Computed values

crystal & space group & system & functional & remark & result & lab value \\
\hline
Zr$_{2}$TiN$_{3}$(10$\bar{1}$2) & P$\bar{3}$m1 & - & r²SCAN & on (10−12), with the saddle 0.05 eV below the gas & barrier to splitting gaseous NH3 in r2SCAN 0.00 eV & - \\
Zn$_{15}$SnSi$_{8}$O$_{32}$ & P1 & - & DD-r²SCANH with spin-orbit coupling & - & theoretical band gap 3.91 eV & - \\
strontium diiodide(011) & Pbca & - & r²SCAN & - & surface energy 0.21 J/m2 & - \\
GeSi2As3 & C2/m & - & r²SCAN+D4 & - & density 4.20 g/cm³; energy above competing phases -1 meV/atom & - \\
Ag2MgGeO4 & I-4 & - & HSE06 & - & net magnetic moment 0.00 μB/atom & - \\
Ca$_{5}$In$_{2}$Sb$_{6}$(110) & Pbam & - & r²SCAN+rVV10 & - & surface energy 0.68 J/m2 & - \\
K2NiF4-type Rb$_{2}$NiF$_{4}$ & - & - & r²SCAN & - & formation energy -2.73 eV/atom & - \\
chalcopyrite lithium gallium ditelluride & I$\bar{4}$2d & - & the study of doping limits (r²SCAN, against HSE06's band edges) & - & n-type doping limit below the conduction-band bottom 0.85 eV; p-type doping limit above the valence-band top 0.18 eV & - \\
LiCa$_{3}$RuO$_{6}$ & R$\bar{3}$c & - & r²SCAN & - & net magnetic moment 0.00 μB/atom & - \\
Y2Ni21B6 & Fm-3m & - & r²SCAN & - & volume 10.2 Å³/atom & - \\
Ba15CaCu8O24 & C2 & - & r²SCAN+U & - & bulk modulus 91 GPa & - \\
Sc$_{3}$GeN$_{2}$ & P6$_{3}$/mmc & - & r²SCAN+rVV10 & - & net magnetic moment 0.00 μB/atom & - \\
Ba2YCoO5 & P21/c & - & r²SCAN & - & largest atomic moment 2.70 μB; magnetisation 0.00 T; lead of parallel spins over the best other order -5 meV per magnetic atom & - \\
scandium monohydride & Fm$\bar{3}$m & - & r²SCAN & - & largest atomic moment 0.08 μB; magnetisation 0.11 T; size of the spin polarisation at Fermi level 17 % & - \\
Cu$_{13}$Si$_{2}$ & P$\bar{1}$ & - & RPBE & - & adsorption energy of CH3 by RPBE 0.79 eV & - \\
K2NiF4-type Sr$_{2}$MnO$_{4}$ & - & - & r²SCAN+U & - & density 5.45 g/cm³; energy above competing phases -6 meV/atom & - \\
Co$_{14}$Pt(001) & P4$_{2}$/mnm & - & r²SCAN & - & work function 4.57 eV & - \\
Ca$_{5}$UN$_{5}$(010) & C2/m & - & r²SCAN+rVV10 & - & ionization energy 2.43 eV & - \\
PaTiTc2 & Fm-3m & - & r²SCAN & - & surface energy of the lowest termination of the easiest face 1.52 J/m² & - \\
Na2CN2 & C2/m & - & r²SCAN & - & volume 12.8 Å³/atom & - \\
BaCuS$_{3}$ & P2$_{1}$/c & - & r²SCAN & - & formation energy -1.01 eV/atom & - \\
cinnabar-type HgSe & P3221 & - & r²SCAN & - & shear modulus 11 GPa; Young's modulus 26 GPa & HgSe (F-43m): shear modulus = 14.8 GPa (isotropic average of measured elastic constants) \\
Er4PdHg & F-43m & face: (1 0 0) & a learned potential, on slabs that it relaxed and DFT didn't & - & mean surface energy of the equilibrium shape, from slabs that a learned potential relaxed and DFT didn't 1.33 J/m²; share of the equilibrium shape on its main form of face, from slabs that a learned potential relaxed and DFT didn't 21 %; flatness of the equilibrium shape, from slabs that a learned potential relaxed and DFT didn't 1; elongation of the equilibrium shape, from slabs that a learned potential relaxed and DFT didn't 1; sphericity of the equilibrium shape, from slabs that a learned potential relaxed and DFT didn't 0.99; share of the equilibrium shape on {100}, from slabs that a learned potential relaxed and DFT didn't 1 % & - \\
Rb$_{4}$BaI$_{6}$(12$\bar{3}$2) & R$\bar{3}$c & - & r²SCAN+rVV10 & - & surface energy 0.20 J/m2 & - \\
Y$_{2}$CoAl$_{8}$ & P4/mmm & - & r²SCAN & - & shear modulus 76 GPa; Young's modulus 179 GPa & - \\
orthorhombic perovskite monostrontium ruthenate & - & transition: Curie & r²SCAN fit to orders, Monte Carlo & - & Curie temperature by the fit to orders 582 K & Curie temperature = 160 K (perovskite, approximate) \\
Sn$_{2}$WO$_{5}$ & P2$_{1}$/c & - & r²SCAN & - & elongation of the equilibrium shape 3.13; flatness of the equilibrium shape 1.59; share of the equilibrium shape on its main form of face 51 %; mean surface energy of the equilibrium shape 0.15 J/m²; formation energy of a 5 nm particle -1.834 eV per atom & - \\
TaWO$_{5}$ & C2/c & - & r²SCAN+U & - & theoretical band gap 1.71 eV & - \\
KHoTe$_{4}$(001) & P4/nbm & - & band alignment in G0W0 (on r²SCAN's bands) & 4f levels left out & ionisation energy by G0W0 2.21 eV; electron affinity by G0W0 at the most stable face 1.26 eV & - \\
C40 chromium disilicide & - & - & LDA & - & bulk modulus 220 GPa & bulk modulus = 172 GPa (single crystal) \\
Y3Pd & Pnma & - & r²SCAN & - & largest atomic moment 0.07 μB; magnetisation 0.07 T; size of the spin polarisation at Fermi level 7 % & - \\
Ba$_{2}$TiS$_{4}$ & Pnma & spin polarization neglected & r²SCANh & - & theoretical least direct gap 3.03 eV; density 3.84 g/cm³ & - \\